Computed values

When Fe4Co6MnPdNi4 in Fmmm is calculated with DFT-PBEsol, the density is 9.158 g/cm³, the mean distance to the nearest neighbour is 2.448 Å, the lattice constant a is 6.956 Å, the lattice constant b is 7.085 Å, the lattice constant c is 14.32 Å and the mean distance from Mn to its 12 nearest neighbours is 2.528 Å. When Sn2GeSiN4 in Pma2 is calculated with DFT-PBE, the mean electron effective mass is 0.31 m_e. We ran DFT-PBE on a (111)-cut slab of Fe3Ga (~8 Å thick) and found that its net magnetic moment is 1.80 μB/atom. We ran MACE-MPA-0 (machine-learned potential) on S_Mo (q = 0) in VMoSTe3 in P3m1 (24-atom supercell, referenced to the pure elements) (remark: doubtful: it includes the strain energy of another functional's geometry) and found that its formation energy is 3.20 eV. We ran DFT-PBE on ordered Cd0.25Zn0.75O in P3m1 and found that its lattice constant a is 3.349 Å, its lattice constant c is 11.03 Å, its density is 5.772 g/cm³, its mean distance to the nearest neighbour is 2.015 Å and its shortest distance between two atoms is 1.972 Å. When rock-salt SrO in Fm-3m is calculated with DFT-PBE, the hole mass (harmonic mean over directions) is 0.862 m_e and the highest zone-centre vibration of the computed cell is 306.4 cm⁻¹. We ran DFT (LDA) on the (100) face of CoMnAs2 in Pmn21 (thickness t = 5.2 Å) and found that its work function is 4.65 eV. When the (110) face of rocksalt rubidium hydride (thickness t = 12.6 Å) is calculated with DFT-PBEsol, the electron affinity is 0.84 eV. We ran DFT-PBE on the (100) face of ordered Ga0.2Al0.8P in I-4 (thickness t = 13.0 Å) and found that its electron affinity is 4.70 eV. When an atomically thin sheet of ordered Sb2Se2.5S0.5 in Pmn21 (1L nanosheet) is calculated with revPBE+D3, the calculated band gap is 0.94 eV. When the (100) face of CsAg3S2 in C2/m (thickness t = 14.6 Å) is calculated with PET-OMAD-S+D3(BJ) (machine-learned potential), the surface energy is 0.91 J/m2. We ran DFT-HSE06 on the (100) face of ordered PbS0.8Se0.2 in I4/mmm (thickness t = 8.3 Å) and found that its electron affinity is 3.21 eV. We ran rev-vdW-DF2 on an atomically thin sheet of 4H(b)-tantalum diselenide (2L) (remark: doubtful: differences from other cells or methods may come from unequal k-meshes, smearings or other settings) and found that its cleavage energy is 0.42 J/m2. When the (001) surface of Pt2Mo-type VNi2 in Immm (11.3 Å film) is calculated with DFT (LDA), the work function is 5.10 eV. As measured, Rb2Pt3S4 (Fmmm) has a = 6.39, b = 10.84, c = 13.3 Å (diffraction, on the paper's own axes). We ran DFT-PBEsol on Rb2Pt3S4 in Fmmm and found that its lattice constant a is 6.381 Å, its lattice constant b is 10.85 Å and its lattice constant c is 12.83 Å. We ran vdW-DF-cx on the (010) surface of VWSi4 in Cmmm (15.6 Å film) and found that its work function is 4.44 eV.